According to PBE+D3(BJ), rocksalt KBr has a mean atomic volume of 35 Å³ per atom. When it is measured, the volume is 35.69 Å³/atom (diffraction).

At the PBEsol level, WS2 (R3m) (at 3 GPa) shows a calculated minimum vertical band gap of 1.942 eV. Measurements on WS2 (3R, R3m) at ambient pressure find a smallest direct gap of 2.06 eV (77 K, A exciton transition energy, exciton binding not added).

At the PET-OMat-S (machine-learned potential) level, TaNbN₂ (Pmma, #51) (under uniaxial strain of +1% in the [010] direction) shows a mean atomic volume of 11 Å³ per atom.

According to PBE, FeNi2 (Cmcm) has a mean atomic volume of 11 Å³ per atom.